Computed values

Task: estimate the HSE06 result for Co3NCl2I (No. 6) (remark: doubtful: it includes the strain energy of another functional's geometry).
Answer: E_form -0.33 eV/atom

Q: What does MACE-MPA-0 (machine-learned potential) give for Ti4CuAl3 (No. 123) (remark: without LO-TO splitting)?
A: The ω_max(Γ) is 299 cm⁻¹.

Q: What does PET-OMAD-S (machine-learned potential) give for Ca2SnTe3 (No. 71) (-2% uniaxial strain along [010])?
A: The volume is 30.8 Å3/atom.

Q: What does LDA+U give for Al3VO4Cl4 (No. 42)?
A: The net magnetization is 0.17 μ_B/atom.

Q: What does PBEsol give for LuAlTa2O8 (P2/m)?
A: The lowest Γ-point phonon frequency excluding acoustic modes (imaginary reported as negative) is 34.35 cm⁻¹, the mean electronic dielectric constant ε_∞ is 4.895 and the directionally averaged long-wavelength refractive index is 2.212.

Task: estimate the SOGGA result for Ag2RbPS4 (I-42m).
Answer: static dielectric constant ε_0 9.6

Q: What does optPBE-vdW give for Si2Sb2TeSe5 (No. 1)?
A: The E_form is -0.30 eV/atom.

Experimentally, HgTe (F-43m) has a band gap of 0 eV (a semimetal, at an unstated temperature).
Task: estimate the LAK result for coloradoite (HgTe).
Answer: calculated band gap 0.00 eV

Q: What does PBEsol give for Ag2HgSnS2TeSe (No. 8)?
A: The polycrystalline shear wave velocity is 1.470 km/s and the Debye temperature from elastic constants is 165.2 K.

Task: estimate the HSE06 result for In2AgSn2 (No. 164).
Answer: volume 27.0 Å3/atom

Q: What does optB88-vdW give for Sn6S2Se3Te (No. 12) (remark: doubtful: it includes the strain energy of another functional's geometry)?
A: The E_form is -0.47 eV/atom.

Task: estimate the PBEsol result for PtS-type PtO.
Answer: elastic constant C44 37.88 GPa, VRH Poisson's ratio 0.411, longitudinal acoustic velocity (polycrystalline average) 4.398 km/s, polycrystalline shear wave velocity 1.706 km/s and Debye temperature from elastic constants 247.0 K